First-principles data

Stillinger-Weber (force field) run on Hg₄Cd₂SeTe₅ (space group Cm, no. 8) (remark: without LO-TO splitting) finished: ω_max(Γ) = 225 cm⁻¹
PBEsol run on Fe4Co4PtNi (space group Amm2) finished: atomic volume = 11.2 Å³/atom
LDA run on Hf₂WS₂Se₄ (space group P3m1, no. 156), uniaxial strain ε = -1.2% along [1-100] finished: calculated band gap Eg = 0.00 eV
AM05 run on Ca₃STe₂ (space group P-3m1, no. 164) finished: atomic volume = 28.3 Å³/atom
PBEsol run on ordered In₀.₅Al₀.₅As (space group P3m1, no. 156), in the unit cell of InAlP₂ finished: minimum optical phonon frequency ω_min at the Γ point (imaginary modes negative) = 17.27 cm⁻¹
PBEsol run on Zr₃GeP (space group Cmcm, no. 63) (remark: without LO-TO splitting) finished: ω_max(Γ) = 482 cm⁻¹
LDA run on Cu₂CrGaO₄ (space group P-3m1, no. 164), magnetic ordering: UUD finished: magnetic moment per atom = 0.12 Bohr magnetons per atom
optB88-vdW run on C₆H₄S₄ (space group P2₁/c, no. 14), at a pressure of 1.5 GPa finished: calculated direct band gap = 1.106 eV
PBEsol run on ordered Hf₀.₅Zr₀.₅O₂ (space group P2₁/c, no. 14) finished: static dielectric constant = 30.8 [measured: Hf0.5Zr0.5O2 (ferroelectric orthorhombic, Pca21): static permittivity = 40 (film, 10 nm, C-V measurement)]
r²SCAN+D3(BJ) run on Sn₃Se₅Te (space group R3, no. 146) finished: E_form = -0.38 eV/atom
r2SCAN run on Ti₂InTe₄ (space group P2/m, no. 10) finished: E_form = -0.69 eV/atom
revTPSS run on Ag3P11 (space group Cm), at 4.5 GPa finished: calculated band gap Eg = 0.59 eV
r2SCAN run on Mg4TiSnO8 (space group P-1), -1% biaxial strain in the (001) plane finished: distance from oxygen to the furthest atom in its first coordination sphere = 2.232 Å, strain perpendicular to the (001) plane = 0.711 %
r2SCAN run on Zr₃PbC (space group Cmcm, no. 63), under biaxial strain of -0.8% in the (010) plane finished: distance from carbon to the furthest atom in its first coordination sphere = 2.331 Å, strain perpendicular to the (010) plane = 1.367 %
HSEsol run on BaTa₇O₉ (space group P4/mmm, no. 123) finished: atomic volume = 12.5 Å³/atom
MACE-MPA-0 (machine-learned potential) run on Sc4TiCd5 (space group P4/mmm) finished: C44 = 59.59 GPa, νH = 0.304
PBEsol run on HfZrTi2Nb4Ge4 (space group Amm2), at 4 GPa finished: atomic volume = 16.9 Å³/atom
PET-OMat-S (machine-learned potential) run on AgMnSnSe4 (space group Imma) finished: E_form = -0.36 eV/atom
HSE06+D3 run on PF₃ (space group Ama2, no. 40), under biaxial strain of -0.75% in the (100) plane finished: CBM effective mass = 1.75 mₑ
r2SCAN run on Y₄SiPTeSe (space group Imma, no. 74), ordered, space group C2/m, 100% unlike pairs finished: atomic volume = 25.6 Å³/atom
PBEsol run on Rh₃Zn₂In (space group P4/mmm, no. 123) finished: C33 = 273.9 GPa, C44 = 108.0 GPa, νH = 0.309, polycrystalline longitudinal sound velocity = 5.287 km/s, transverse acoustic velocity vT in polycrystalline form = 2.779 km/s, θD from the mean sound velocity = 382.6 K
r2SCAN run on Sr₃CdO₄ (space group Pm-3m, no. 221) finished: calculated direct band gap = 1.145 eV
PBEsol+D3(BJ) run on ordered Zn₀.₅Cd₀.₅S₀.₂₅Se₀.₂₅Te₀.₅ (space group Amm2, no. 38), under biaxial strain of -0.8% in the (001) plane (remark: doubtful: the differences between the cells may be largely numerical noise or rounding) finished: hole conductivity effective mass (directional harmonic mean) = 0.181 mₑ
HSE06 run on Sc5GaTe4 (space group I4/m), at 2 GPa finished: calculated band gap Eg = 0.00 eV
HSE06 run on Y₂PdMn₃Al₄ (space group P-4m2, no. 115) finished: calculated band gap Eg = 0.00 eV
PET-MAD-S 1.6 (machine-learned potential) run on TaNbN2 (space group Pc) (remark: without LO-TO splitting) finished: ω_max(Γ) = 591 cm⁻¹
HISS run on Mg₃LuAl₂N₃O₃ (space group C2/m, no. 12) finished: atomic volume = 9.7 Å³/atom
r2SCAN run on Y2Pd12BiSb (space group I4/mmm) finished: unit-cell parameter a = 8.114 Å, unit-cell edge length c = 8.248 Å, crystallographic density Dx = 10.92 g/cm3, average nearest-neighbor distance = 2.845 Å
vdW-DF-cx run on CsLiTeBr4Cl2 (space group C2) finished: CBM effective mass = 1.44 mₑ
LDA run on Fe₃IrSi₄ (space group R3, no. 146) (remark: doubtful: it includes the strain energy of another functional's geometry) finished: E_form = -0.67 eV/atom
N12 run on Nb₄Ru₃PtSi₈ (space group I-42m, no. 121) finished: calculated band gap Eg = 0.00 eV
PBEsol run on TiGeO₄ (space group I-4, no. 82), under biaxial strain of -0.75% in the (001) plane (remark: doubtful) finished: hole conductivity effective mass (directional harmonic mean) = 3.239 mₑ